GeSiC2 (space group #156) | r2SCAN | lattice constant a 3.154 Å | c-axis lattice parameter 21.35 Å | crystal density 4.503 g/cm3 | nearest-neighbor distance averaged over all atoms 1.864 Å
CClN (space group #59), at p = 1.5 GPa | HSE06+D3 | lattice constant a 3.672 Å | b lattice parameter 5.410 Å | c-axis lattice parameter 5.568 Å | crystal density 1.846 g/cm3 | nearest-neighbor distance averaged over all atoms 1.304 Å | shortest center-to-vertex distance in the N coordination polyhedron 1.156 Å; vs measured: CClN (Pmmn): a = 3.977, b = 5.684, c = 5.74 Å (diffraction, on the paper's own axes)
cadmium cyanamide (space group #166), biaxially strained by -2.4% in the (0001) plane | HSE06 | lattice constant a 3.492 Å | c-axis lattice parameter 14.74 Å | crystal density 4.880 g/cm3 | nearest-neighbor distance averaged over all atoms 1.509 Å | shortest center-to-vertex distance in the N coordination polyhedron 1.224 Å | maximum first-shell N–neighbour separation r_max 1.224 Å; vs measured: unstrained CdCN2 (R-3m): a = 3.532, c = 14.555 Å (diffraction)
OsO2F4 (space group P61) | r2SCAN+D3(BJ) | lattice constant a 4.900 Å | c-axis lattice parameter 27.15 Å | crystal density 5.263 g/cm3 | nearest-neighbor distance averaged over all atoms 1.792 Å | shortest center-to-vertex distance in the Os coordination polyhedron 1.679 Å | maximum first-shell Os–neighbour separation r_max 1.911 Å
Sc3CoGa3Ge2 (scandium cobalt gallium germanide) (space group #189) | r2SCAN | lattice constant a 6.634 Å | c-axis lattice parameter 3.941 Å | crystal density 6.061 g/cm3 | nearest-neighbor distance averaged over all atoms 2.574 Å
MoPt2Se5Te (space group Cm) | r2SCAN+rVV10 | lattice constant a 6.165 Å | b lattice parameter 11.13 Å | c-axis lattice parameter 6.422 Å | crystal density 8.023 g/cm3 | nearest-neighbor distance averaged over all atoms 2.482 Å | conventional unit cell angle β 108.7 degrees
TiSHCl (space group #160), biaxially strained by +0.8% in the (0001) plane | HSE06+D3 | lattice constant a 3.266 Å | c-axis lattice parameter 19.22 Å | crystal density 3.266 g/cm3 | nearest-neighbor distance averaged over all atoms 2.179 Å | shortest center-to-vertex distance in the Ti coordination polyhedron 1.886 Å | maximum first-shell Ti–neighbour separation r_max 1.886 Å
Si5C (space group #10) | r2SCAN | lattice constant a 6.272 Å | b lattice parameter 3.572 Å | c-axis lattice parameter 8.842 Å | crystal density 2.555 g/cm3 | nearest-neighbor distance averaged over all atoms 2.087 Å | conventional unit cell angle β 90.73 degrees
Rh-Ag-Ni-Al compound RhAgNiAl5 (space group #156), at p = 6 GPa | r2SCAN | lattice constant a 4.141 Å | c-axis lattice parameter 7.788 Å | crystal density 5.805 g/cm3 | nearest-neighbor distance averaged over all atoms 2.463 Å | shortest center-to-vertex distance in the Ni coordination polyhedron 2.495 Å | maximum first-shell Ni–neighbour separation r_max 3.076 Å
TiBr2Cl (space group #38) | HSE06+D3 | lattice constant a 5.879 Å | b lattice parameter 11.44 Å | c-axis lattice parameter 6.753 Å | crystal density 3.556 g/cm3 | nearest-neighbor distance averaged over all atoms 2.465 Å | shortest center-to-vertex distance in the Br coordination polyhedron 2.503 Å
Ag2ZnGa2S5 (silver zinc gallium sulfide) (space group #8), biaxially strained by -0.5% in the (001) plane | r2SCAN | lattice constant a 19.98 Å | b lattice parameter 3.755 Å | c-axis lattice parameter 5.839 Å | crystal density 4.599 g/cm3 | nearest-neighbor distance averaged over all atoms 2.320 Å | shortest center-to-vertex distance in the Ag coordination polyhedron 2.504 Å
KBaAs (potassium barium arsenide) (space group #189) | PBEsol | lattice constant a 8.466 Å | c-axis lattice parameter 4.907 Å | crystal density 4.111 g/cm3 | nearest-neighbor distance averaged over all atoms 3.306 Å